{"formula": "Al3 Cu1 P2 Se2", "sg": "No. 115", "xc": "PET-OMat-S+D3(BJ) (machine-learned potential)", "lowest optical-branch frequency at the BZ center (negative for an imaginary mode) [cm^-1]": 61.56}
{"formula": "Hg1 S3 Se1 Zn3", "sg": "No. 156", "xc": "Stillinger-Weber (force field)", "lowest optical-branch frequency at the BZ center (negative for an imaginary mode) [cm^-1]": 45.31}
{"formula": "Al2 Ca1 Zn1", "sg": "No. 166", "xc": "r2SCAN-L", "cell volume per atom [Å3/atom]": 21.7}
{"formula": "Mg2 Si1 Te4", "sg": "No. 121", "xc": "r2SCAN", "static εr": 7.9}
{"formula": "Al1 Br6 Cs2 Na1", "sg": "No. 225", "xc": "HSE06", "remark": "doubtful", "directionally averaged hole effective mass (harmonic mean) [m_e]": 1.232}
{"formula": "wurtzite boron phosphide", "sg": "No. 186", "case": "under uniaxial strain of +1% in the [11-20] direction", "xc": "r2SCAN", "cell volume per atom [Å3/atom]": 11.7, "measured": "unstrained BP (F-43m): volume = 11.77 Å³/atom (diffraction)"}
{"formula": "ZnAl2S4", "sg": "P-42m", "xc": "MACE-MPA-0 (machine-learned potential)", "cell volume per atom [Å3/atom]": 21.1, "measured": "ZnAl2S4 (Fd-3m): volume = 17.88 Å³/atom (diffraction)"}
{"formula": "As1 Bi2 Se1", "sg": "No. 12", "xc": "WC", "near-Fermi-level density of states (DOS, window half-width ≈ 0.4 eV) [states/eV per atom]": 0.457}
{"formula": "Al2 Ru1 Ti1", "sg": "No. 187", "xc": "BEEF-vdW", "near-Fermi-level density of states (DOS, window half-width ≈ 0.2 eV) [states/eV per atom]": 0.638, "avg. Fermi velocity vF [10⁵ m/s]": 3.221}
{"formula": "ilmenite-type zinc metatitanate", "sg": "No. 148", "case": "(0001) plane strained biaxially by +2.4%, remaining dimensions unchanged", "xc": "HISS", "calculated E_gap [eV]": 5.45, "measured": "unstrained ZnTiO3 (R-3): band gap = 3.1 eV"}
{"formula": "Mo6 Nb1 Ta1 Ti4", "sg": "No. 8", "xc": "r2SCAN", "cell volume per atom [Å3/atom]": 16.2}
{"formula": "cubic strontium titanate", "case": "shear strain of +2.25% between the [110] and [001] directions", "xc": "PBEsol", "strain-induced change in total energy [meV atom⁻¹]": 2.158, "shear stress component [GPa]": 2.573}
{"formula": "Hf1 Se2 Sn1 Te2", "sg": "No. 12", "case": "+1% biaxial strain parallel to (100)", "xc": "LDA", "near-Fermi-level density of states (DOS, window half-width ≈ 0.2 eV) [states/eV per atom]": 0.466}
{"formula": "TiTaW4", "sg": "Cmmm", "xc": "PBEsol", "intrinsic resistivity at 300 K [micro-ohm cm]": 7.6}
{"formula": "Al1 P1 Pb1", "sg": "No. 160", "xc": "PBEsol", "cell volume per atom [Å3/atom]": 25.3}
{"formula": "Sb1 Sc2 Te1", "sg": "No. 166", "case": "in the unit cell of Sc2SbSe", "xc": "SCAN", "calculated E_gap [eV]": 0.00}